Simulation summary

SevenNet-0 (machine-learned potential) run on MgO8Sc4Zn (F-43m) finished: lowest optical phonon at the zone centre (negative if imaginary) = 118.2 cm⁻¹
Stillinger-Weber (force field) run on Cd5S2SeTe2 (R3m), uniaxially strained by -2.25% along [0001], zero transverse strain finished: energy relative to the unstrained cell = 4.487 meV/atom, uniaxial stress, positive in tension = -2.238 GPa
DFT (PBEsol) run on delafossite LaCuO2 (R-3m) finished: lattice constant a = 3.823 Å, lattice constant c = 16.87 Å, density = 5.470 g/cm³, mean distance to the nearest neighbour = 1.960 Å; vs measured: a = 3.833, c = 17.092 Å (delafossite)
DFT (PBEsol) run on AgLi (P3m1), +3% [11-20] uniaxial strain finished: density of states within about 0.2 eV of the Fermi level = 0.340 states/eV per atom, mean Fermi velocity = 9.434 10⁵ m/s
DFT (PBEsol) run on NiBr2 (nickel bromide), nanosheet, uniaxial ΔL/L_0 = +2% along the in-plane direction orthogonal to a shortest lattice vector finished: net magnetic moment = 0.67 μB/atom
PBE+D3(BJ) run on MoS4Ti (P-6m2) finished: lowest optical phonon at the zone centre (negative if imaginary) = 33.96 cm⁻¹
DFT (PBE) run on Co6Ge6Y (P6/mmm), cell parameters taken from ScCo6Ge6 finished: mean distance to the nearest neighbour = 2.443 Å, mean distance from the Y site to its 20 nearest neighbours = 3.058 Å
GW (G0W0@PBE) run on 2H-SnS2 (P-3m1), -2% uniaxial strain along [11-20] finished: calculated band gap = 1.97 eV; vs measured: unstrained SnS2 (2H polytype, hexagonal layered, P-3m1): band gap 2.25 eV (single crystal, 300 K, FTIR optical absorption)
GFN1-xTB (tight binding) run on Al5As3GaP3 (P3m1), biaxially strained by -1% in the (0001) plane finished: volume = 21.4 Å³/atom
EAM (force field) run on Ag2Co3Cu (P3m1) finished: bulk modulus = 140 GPa
HSE06@PBE run on 6H-zinc sulfide, uniaxially strained by -4.5% along [0001], zero transverse strain finished: calculated smallest direct gap = 3.253 eV; vs measured: unstrained ZnS (6H, P63mc): band gap 3.84 eV
MACE-MPA-0 (machine-learned potential) run on O6PbSiTi2 (P4/mmm) finished: volume = 12.1 Å³/atom
DFT (PBE) run on GdHgPtZn (F-43m) finished: formation energy = -0.53 eV/atom
DFT (PBEsol) run on InGa4As2Sb3 (R3m) finished: volume = 27.3 Å³/atom
optB88-vdW run on Ba2O6TaTi (P4/mmm) finished: formation energy = -3.50 eV/atom
revTPSS run on rutile VO2 (P42/mnm), +2% uniaxial strain along [100] finished: density of states within about 0.2 eV of the Fermi level = 0.449 states/eV per atom, spin polarisation near the Fermi level = 98.97 %, largest spin moment on one atom = 1.037 μB
vdW-DF-cx run on FeNiPdPt (R3m), +2% (10-10) biaxial strain, out-of-plane dimension fixed finished: net magnetic moment = 1.00 μB/atom
GFN1-xTB (tight binding) run on 1T-titanium diselenide, under 6 GPa pressure (remark: doubtful: it relaxed to a cell whose proportions differ from the given one's by over 8%; without LO-TO splitting) finished: highest zone-center phonon frequency = 287 cm-1
SevenNet-0 (machine-learned potential) run on Ca3Ru2O7 (I4/mmm) (remark: without LO-TO splitting) finished: highest zone-center phonon frequency = 639 cm-1
DFT-LDA run on C2Ge2SnTi3 (P3m1) finished: volume = 16.8 Å³/atom
DFT (PBE) run on NaSb (P6_3/mmc), starting from the wurtzite structure finished: formation energy = 0.30 eV/atom; vs measured: NaSb (P21/c): formation enthalpy -66.2 kJ/mol
DFT (PBEsol) run on BaO6PbTi2 (Amm2) finished: density = 7.122 g/cm³, mean distance to the nearest neighbour = 2.031 Å, lattice constant a = 7.845 Å, lattice constant b = 5.620 Å, lattice constant c = 5.672 Å, mean distance from the Ti site to its 6 nearest neighbours = 1.992 Å
DFT (PBE) run on Co2Ir (C2/c), biaxially strained by -2.25% in the (001) plane (remark: doubtful) finished: net magnetic moment = 1.02 μB/atom
MACE-MPA-0 (machine-learned potential) run on SSeSn4Te2 (P2/m) finished: formation energy = -0.36 eV/atom
DFT (PBE) run on RbBiTe2 (P63/mmc) finished: elastic Debye temperature = 151.1 K
r2SCAN meta-GGA run on CuGaO8W2 (C2/c), biaxially strained by +1% in the (100) plane finished: mean electron effective mass = 1.86 m_e
DFT (PBE) run on ScZn3Ag4 (Im-3m) finished: volume = 17.3 Å³/atom
DFT-LDA run on Ga3AlN3P (P3m1), +4.5% shear strain between [0001] and [1-100] finished: density of states within about 0.2 eV of the Fermi level = 0.056 states/eV per atom, energy relative to the unstrained cell = 5.320 meV/atom, shear stress = 2.894 GPa
r2SCAN meta-GGA run on cubic perovskite potassium magnesium hydride, biaxially strained by +0.75% in the (001) plane finished: energy relative to the unstrained cell = 0.256 meV/atom, mean in-plane stress, positive in tension = 0.598 GPa
RPBE run on O2Sc2Se (I4/mmm) finished: hole mass (harmonic mean over directions) = 0.514 m_e
DFT-LDA run on BiSSbTe2, nanosheet finished: lattice constant a = 4.123 Å, mean distance to the nearest neighbour = 2.887 Å, height between the outermost atoms = 7.135 Å
r2SCAN meta-GGA run on La6MgZn (P4/mmm) finished: density of states within about 0.2 eV of the Fermi level = 1.141 states/eV per atom